Simulation summary

1. Li2PdH4 [I4/mmm]: PBEsol (remark: without LO-TO splitting) highest-frequency Γ mode without LO–TO splitting 1896 cm⁻¹
2. ScCu₂Sn₃ [P6/mmm]: PET-OMat-S (machine-learned potential) (remark: without LO-TO splitting) highest-frequency Γ mode without LO–TO splitting 206 cm⁻¹
3. P [P2/m]: HSE06+D3(BJ) (remark: without LO-TO splitting) highest-frequency Γ mode without LO–TO splitting 496 cm⁻¹; vs observed: P (orthorhombic A17 black phosphorus, Cmce): highest zone-centre phonon = 467 cm⁻¹ (Raman)
4. CsNa2I3 [P-3m1]: HSE06 (remark: without LO-TO splitting) highest-frequency Γ mode without LO–TO splitting 151 cm⁻¹
5. CsBi₂F₇ [Cmmm], uniaxial [001] strain of +1.5%, laterally clamped: PET-MAD-S 1.6 (machine-learned potential) (remark: without LO-TO splitting) highest-frequency Γ mode without LO–TO splitting 448 cm⁻¹
6. Ni3Sn4 [C2/m], +2.4% shear strain between [010] and [100]: r2SCAN (remark: without LO-TO splitting) highest-frequency Γ mode without LO–TO splitting 242 cm⁻¹
7. TaCo₃ [I4/mmm]: MACE-MPA-0 (machine-learned potential) (remark: without LO-TO splitting) highest-frequency Γ mode without LO–TO splitting 193 cm⁻¹
8. LiSnBr₃ [P2₁/m], +3.38% shear, axes [100] and [010]: r2SCAN (remark: without LO-TO splitting) highest-frequency Γ mode without LO–TO splitting 329 cm⁻¹